Simulation summary

1. W$_4$Se$_5$Te$_3$ (P3m1): PBE+D3(BJ) cell length a 3.360 Å, unit-cell edge length c 26.31 Å, crystallographic density D$_x$ 9.764 g/cm³, mean nearest-neighbour distance 2.588 Å
2. KGaF$_4$ (I$\bar{4}$m2): r2SCAN cell length a 7.360 Å, unit-cell edge length c 3.456 Å, crystallographic density D$_x$ 3.279 g/cm³, mean nearest-neighbour distance 1.950 Å
3. CoCl$_2$, 2D slab: PBEsol cell length a 3.404 Å, mean nearest-neighbour distance 2.382 Å, height difference Δz between the highest and lowest atoms 2.692 Å
4. hcp Co (P6$_3$/mmc), (0001) plane strained biaxially by -2%: PBEsol cell length a 2.405 Å, unit-cell edge length c 4.006 Å, crystallographic density D$_x$ 9.752 g/cm³, mean nearest-neighbour distance 2.405 Å, shortest Co nearest-neighbour distance 2.405 Å, longest Co–X distance (X = first-shell neighbor) 2.437 Å [measured: unstrained Co (P63/mmc): a = 2.507, c = 4.07 Å (diffraction); unstrained Co (ε, hexagonal, P63/mmc): density = 8.85 g/cm³]